When Pt2Ag2AlAs (space group P4mm) (biaxially strained by -1% in the (100) plane) is calculated with PBEsol, the V/N is 16.8 Å^3/atom.

We ran SevenNet-0 (machine-learned potential) on ordered Sn0.25Si0.75O2 (space group R3m) and found that its V/N is 19.8 Å^3/atom.

When cerium metal (space group Im-3m) is calculated with PET-OMat-S (machine-learned potential), the V/N is 29.9 Å^3/atom. Experiment gives Ce (Fm-3m) a volume of 34.37 Å³/atom (diffraction).

When CuAu-ordered Ga0.5Al0.5N (space group P-4m2) is calculated with PET-OMat-S (machine-learned potential), the V/N is 11.2 Å^3/atom.

We ran LDA on In2PI (space group P3m1) (at 3 gigapascals) and found that its V/N is 25.2 Å^3/atom.

When RuCu2 (space group I4/mmm) is calculated with LDA, the V/N is 11.8 Å^3/atom.

When 6H-Ba4Ta2O9 (space group P63/m) (biaxially strained by -1.2% in the (0001) plane) is calculated with PET-OMAD-S (machine-learned potential), the V/N is 17.3 Å^3/atom. Measurements on unstrained Ba4Ta2O9 (P63/m) find a volume of 17.83 Å³/atom (diffraction).

We ran PBEsol on Hf5CN4 (space group R-3m) (+2% uniaxial strain along [0001]) and found that its V/N is 11.6 Å^3/atom.